When the (10-10) surface of kotulskite (PdTe) (space group P63/mmc) (7.2 Å film) is calculated with HSE03, the computed Eg is 0.00 eV. Experimentally, bulk PdTe (P63/mmc) has a band gap of 0 eV (a metal, no gap).
When a tetragonal TiCuSb(001) slab (space group I4/mmm, #139) (thickness t = 20.1 Å) is calculated with vdW-DF2, the D(E) averaged from about 0.2 eV below to about 0.2 eV above EF is 0.852 states/eV per atom.
When Sb substituting for Sn in SrIrZnSn (space group R3m) (1 in 8) is calculated with PBEsol (remark: doubtful), the substitutional energy is -0.23 eV.
When tetragonal Zr2TiPd4Sb4 (space group I-42m, #121) is calculated with PET-MAD-S 1.6 (machine-learned potential), the modulus of rigidity (Hill average) is 36.90 GPa, the Hill-averaged Young's modulus is 98.89 GPa, the elastic tensor component C11 is 139.7 GPa, the elastic tensor component C12 is 88.97 GPa, the elastic tensor component C13 is 82.78 GPa and the elastic tensor component C33 is 138.8 GPa.
We ran LDA on cubic Ti6PdIn (space group Pm-3, #200) and found that its D(E) averaged from about 0.4 eV below to about 0.4 eV above EF is 1.326 states/eV per atom.
When a boron-on-silicon substitution in MgSiO3 post-perovskite (1 of 12 replaced) is calculated with HISS, the computed widest band gap in the vicinity of the Fermi level is 5.062 eV, the computed electronic gap between occupied and empty levels is 3.172 eV, the total spin moment per cell is 1 μB and the maximum local spin moment is 0.724 μB. In the lab, undoped MgSiO3 (enstatite, Pbca) shows a band gap of 8.8 eV (300 K, normal-incidence specular reflectance).
When the (010) surface of Ca3Cu2O5 (space group Immm) (5.7 Å film) is calculated with WC, the VBM depth below vacuum is 3.56 eV.
When a thin (0001)-oriented layer of Ti4Al3 (thickness of about 11 Å, with substitution of the outermost Al by In) is calculated with r2SCAN (remark: doubtful: the cells may be in different spin or electronic states, so their differences needn't come from the stated change), the D(E) averaged from about 0.2 eV below to about 0.2 eV above EF is 0.659 states/eV per atom.
When a gallium-on-aluminum substitution in monoclinic NaAlF4 (space group P21/m, #11) (1 of 4 replaced) is calculated with rMS-RPBEl, the computed widest band gap in the vicinity of the Fermi level is 6.683 eV and the computed electronic gap between occupied and empty levels is 6.683 eV.
We ran HSE06 on a monoclinic YMoN3(110) slab (space group P21/m, #11) (thickness t = 11.9 Å) and found that its average nearest-neighbor distance ⟨dNN⟩ is 1.916 Å, its film thickness measured between the outermost atomic centers is 10.68 Å and its shortest nearest-neighbor distance is 1.715 Å.
We ran r2SCAN+rVV10 on a sulfur-on-nitrogen substitution (site 3 of 4) in tetragonal HfTi5N6 (space group P4/mmm, #123) (1 of 24 replaced) and found that its D(E) averaged from about 0.4 eV below to about 0.4 eV above EF is 0.402 states/eV per atom.
When a vanadium-on-tantalum substitution in tetragonal Na3TaS4 (space group I-42m, #121) (1 of 5 replaced) is calculated with HSE06, the computed widest band gap in the vicinity of the Fermi level is 3.079 eV and the computed electronic gap between occupied and empty levels is 3.079 eV.
We ran PBEsol on CsCrI3 (space group Pbcn) and found that its computed widest band gap in the vicinity of the Fermi level is 0.476 eV and its computed electronic gap between occupied and empty levels is 0.000 eV.
We ran LDA on a thin (11-20)-oriented layer of ScAuIn (thickness of about 9 Å, with substitution of the outermost In by Ga) and found that its D(E) averaged from about 0.2 eV below to about 0.2 eV above EF is 1.024 states/eV per atom.
We ran r2SCAN on rhombohedral Ti7Al6 (space group R-3m, #166) and found that its a is 5.173 Å and its lattice parameter c is 27.53 Å.
When a monoclinic Ag2HgSnS3Te(010) slab (space group Cm, #8) (thickness t = 16.3 Å) is calculated with HSE06, the γ_surf is 0.22 J/m².